First-principles data

## RbSi$_{3}$P$_{3}$ (Cmc2$_{1}$)
r²SCAN+rVV10 results
atomic volume: 24.3 A^3/atom

## HfO2: polar orthorhombic HfO2 with 1 N, 1 Ti and 1 H added, and 1 Hf and 2 O removed, in charge state +2, structure 9a14b0
PBEsol results
total energy change from the initial state: -0.47 eV

## Mg$_{4}$Rh$_{7}$P$_{6}$ (Im-3m)
PBEsol results
magnetic moment: 0.00 Bohr magnetons per atom

## BaCa(CO3)2 (P21/m)
r2SCAN results
atomic volume: 13.3 A^3/atom
experiment: volume = 13.32 Å³/atom (diffraction)

## Li$_{3}$Sc$_{4}$Po$_{8}$ (P-3m1)
r²SCAN+rVV10 results
magnetic moment: 0.00 Bohr magnetons per atom

## Si: the Si(001) surface with 1 As, 1 Si and 2 H added, structure 1b0a3d
PBEsol results
total energy change from the initial state: -1.58 eV

## YAuPb (111) surface (F-43m)
r2SCAN results
specific surface energy: 1.15 J/m^2

## ThIrSi$_{3}$ (I4mm)
r²SCAN+rVV10 results
magnetic moment: 0.00 Bohr magnetons per atom

## Ca$_{5}$Si$_{3}$ (112) surface (I4/mcm)
r2SCAN results
E$_{vac}$ − E$_{F}$: 2.26 eV

## Zr2CoNi5 (Amm2)
r2SCAN results
E$_{form}$: -0.37 eV per atom

## LaRh$_{2}$Ge$_{2}$ (001) surface (I4/mmm)
RPBE results
RPBE adsorption energy of C: 3.46 eV

## LaIrAl (P4/nmm), (001) surface
r2SCAN results
specific surface energy: 0.55 J/m^2